DFT results

NbRu7 [Fm-3m]
functional: GGA-PBEsol
calculated bandgap energy: 0.00 eV

ordered In0.875Ga0.125Sb0.625As0.375 [P3m1, No. 156], under an applied pressure of 2 GPa
functional: GGA-PBEsol
calculated bandgap energy: 0.00 eV

La6GeAs2 [Amm2]
functional: HSE
calculated bandgap energy: 0.00 eV

Rb3TaS4 [I-43m, No. 217], at the lattice parameters of Rb3TaSe4
functional: HSE
calculated bandgap energy: 3.59 eV

CoFe8Pd3 [P2/m, No. 10]
functional: HSEsol
calculated bandgap energy: 0.00 eV

Si2SO3 [P1, No. 1], 42% unlike-species pairs, P1 ordering
functional: GW (G0W0 from HSE06)
calculated bandgap energy: 7.42 eV

brannerite-type zinc metavanadate [C2/m, No. 12]
functional: r2SCAN0
calculated bandgap energy: 4.60 eV
expt.: band gap = 2.09 eV (powder, diffuse reflectance)

Hf5Pb [Cmmm], on the lattice of Nb5Pb
functional: HSE
calculated bandgap energy: 0.00 eV